Calculations on Mo1 Sn1 Te6 Ti1 in #8 (-1% equibiaxial strain in (001)) with rev-vdW-DF2 yield a unit cell dimension a of 14.55 Å, a cell length b of 3.695 Å, a c-axis lattice parameter of 9.246 Å, a crystal density of 7.038 g/cm³, an average nearest-neighbor distance of 2.777 Å and a minimum distance from Sn to its nearest neighbors of 2.943 Å.
With HSE06@PBE, we obtain for Li2 O6 Sb1 Ta1 in #146 (12 GPa) a theoretical direct band gap of 5.465 eV.
With vdW-DF-cx, we obtain for O6 Pb2 Ru1 Ti1 in #25 (-0.8% equibiaxial strain in (001)) a maximum local spin moment of 0.353 μ_B.
In experiments on As2 Nb1 (monoclinic, C2/m), the highest zone-centre phonon is 300 cm⁻¹ (single crystal, 10 K, polarized Raman scattering). With GGA-PBE, we obtain for As2 Nb1 in #139 (remark: without LO-TO splitting) a highest-frequency Γ mode without LO–TO splitting of 206 cm⁻¹.
Experimentally, ZnP2 (phase not stated) has a formation enthalpy of -101.7 kJ/mol (298 K). Calculations on beta-ZnP$_2$ in #14 with rev-vdW-DF2 (remark: doubtful: it includes the strain energy of another functional's geometry) yield a formation energy per atom of -0.2 eV/atom.
Calculations on C4 Hf2 Mo1 Nb1 in #35 with GGA-PBEsol yield a cell volume per atom of 12 Å³ per atom.
In the lab, unstrained InP (F-43m) shows a volume of 25.03 Å³/atom (diffraction). With PET-MAD-S 1.6 (machine-learned potential), we obtain for wurtzite InP in #186 (-1% [0001] uniaxial strain) a cell volume per atom of 26 Å³ per atom.
Calculations on AgIn in P4/mmm (on the lattice of CuIn) with GGA-PBE yield a density of states within about 0.2 eV of the Fermi energy of 0.327 states/eV per atom and an average v$_F$ of 11.67 10⁵ m/s.